First-principles data

## Fe (#225)
DFT (PBE) results
remark: doubtful
stiffness matrix element C44: 249.9 GPa
Voigt-Reuss-Hill Poisson ratio ν_VRH: 0.244
polycrystalline longitudinal sound velocity: 7.606 km s⁻¹
aggregate shear-wave velocity VS: 4.429 km s⁻¹
Debye temperature (elastic): 673.2 K
measured: Fe (Im-3m): Poisson's ratio 0.286 (300 K), longitudinal speed of sound 5900 m/s (298 K), transverse speed of sound 3220 m/s; Fe (α, bcc): Debye temperature 464 K (calorimetric, low-temperature limit)

## ZrTiCr2Fe2 (#38), under biaxial strain of -3% in the (010) plane
DFT (PBE) results
volume per atom: 13.4 Å³ per atom

## PbMnS3 (P63mc)
DFT (PBEsol) results
highest spin magnetic moment among all atomic sites: 2.666 Bohr magnetons

## Cd4SSe2Te (#6)
PBE+D4 results
theoretical minimum direct band gap: 0.470 eV

## 2H-GaAgO2
r2SCAN meta-GGA results
wavenumber of the lowest-lying optical phonon at the Brillouin zone centre (negative if imaginary): 33.06 cm^-1
mean high-frequency relative permittivity: 5.576
static refractive index n(0) averaged over directions: 2.361

## WZ InP, uniaxial strain ε = +1.2% along [0001]
DFT-LDA results
volume per atom: 25.1 Å³ per atom
measured: unstrained InP (F-43m): volume 25.03 Å³/atom (diffraction)

## Ag5In3Sb4 (#25)
PET-OMat-S (machine-learned potential) results
ΔHf: 0.07 eV atom⁻¹

## alpha-quartz BeF2, under biaxial strain of -0.75% in the (0001) plane
HSE06@PBE results
theoretical minimum direct band gap: 10.90 eV

## 2H-WSe2, under biaxial strain of -1.2% in the (0001) plane
PBE+D3(BJ) results
unit cell dimension a: 3.240 angstrom
length of lattice vector c: 12.85 angstrom
ρ: 9.719 g/cm3
average nearest-neighbor distance: 2.527 angstrom
minimum distance from W to its nearest neighbors: 2.527 angstrom
distance from tungsten to the furthest atom in its first coordination sphere: 2.527 angstrom
measured: unstrained WSe2 (P63/mmc): a = 3.289, c = 12.988 Å; unstrained WSe2 (hexagonal, P63/mmc): density 9.2 g/cm³ (298 K)

## Sc2InYN4 (#123)
SevenNet-0 (machine-learned potential) results
stiffness matrix element C44: 94.61 GPa

## β-Si3N4 (#176), at 9 GPa
DFT (PBE) results
mh* (harmonic average over directions): 1.022 m0

## PbO, 2D sheet, biaxial in-plane strain ε = +2%
HSE06@PBE results
electron affinity: 1.96 eV

## PtPdSi (#216), under biaxial strain of +1.5% in the (001) plane
DFT-LDA results
theoretical VBM–CBM gap: 0.00 eV

## TiSiN2O (#4)
PBE+U results
remark: doubtful
mh* (harmonic average over directions): 2.515 m0

## Ge2SSe (#166)
DFT (PBEsol) results
ΔHf: -0.27 eV atom⁻¹

## SrHfMo2P6 (#28), under biaxial strain of +1.5% in the (001) plane
DFT (PBEsol) results
unit cell dimension a: 5.819 angstrom
b-axis lattice constant: 5.175 angstrom
length of lattice vector c: 11.72 angstrom
ρ: 6.059 g/cm3
average nearest-neighbor distance: 2.496 angstrom
minimum distance from Sr to its nearest neighbors: 2.983 angstrom

## V2WMoTe8 (#156), under biaxial strain of -1% in the (0001) plane
rev-vdW-DF2 results
magnetic moment per atom: 0.14 Bohr magnetons per atom

## ZrSi5C4Ge2 (#146)
MACE-MPA-0 (machine-learned potential) results
compression modulus: 117 GPa

## PbHfO3 (#99)
r2SCAN meta-GGA results
remark: doubtful
ΔHf: -2.75 eV atom⁻¹

## In2SeS (P-3m1)
GW (G0W0 from PBE) results
theoretical minimum direct band gap: 1.217 eV

## ZnSiN2 (#187), at 1.5 GPa
r²SCAN+rVV10 results
volume change: -1.951 %

## La2YAlO6 (#12)
DFT (PBEsol) results
electron effective mass: 1.17 m0

## LaPbAlTiO6 (#216), uniaxial strain ε = +3% along [001]
MACE-MPA-0+D3(BJ) (machine-learned potential) results
volume per atom: 11.7 Å³ per atom

## In3GaSe2S2 (#156), under biaxial strain of -4.5% in the (0001) plane
PBE+D3(BJ) results
theoretical minimum direct band gap: 1.100 eV

## Mn2FePd3 (Cmmm), +5.4% shear strain between [100] and [001]
DFT-LDA results
remark: doubtful
distance from iron to the furthest atom in its first coordination sphere: 2.696 angstrom

## YAu2Tl (#225)
AM05 results
ΔHf: -0.57 eV atom⁻¹

## Hf2Ti2VSi3 (#6)
DFT (PBE) results
unit cell dimension a: 5.210 angstrom
b-axis lattice constant: 3.704 angstrom
length of lattice vector c: 6.862 angstrom
ρ: 7.375 g/cm3
average nearest-neighbor distance: 2.548 angstrom
β (conventional cell): 91.64 deg

## Mg3Cd3SeTe5 (#156), under biaxial strain of +2.4% in the (10-10) plane
DFT (PBEsol) results
theoretical minimum direct band gap: 0.518 eV

## Rh6PbGe (#187), +2.4% biaxial strain in (0001), no Poisson relaxation
DFT (PBE) results
average nearest-neighbor distance: 2.756 angstrom
minimum distance from Rh to its nearest neighbors: 2.722 angstrom
distance from rhodium to the furthest atom in its first coordination sphere: 3.041 angstrom

## GeSSe (P3m1), -2.4% biaxial strain in the (0001) plane
RPBE+D3 results
elastic strain energy: 12.80 meV per atom
average in-plane stress (tensile positive): -3.815 GPa

## Cr2Fe2C (#123), uniaxial strain ε = -1% along [001]
DFT (PBE) results
remark: doubtful
volume per atom: 10.3 Å³ per atom

## Ag2GaAlO4 (#164)
DFT (PBEsol) results
volume per atom: 11.5 Å³ per atom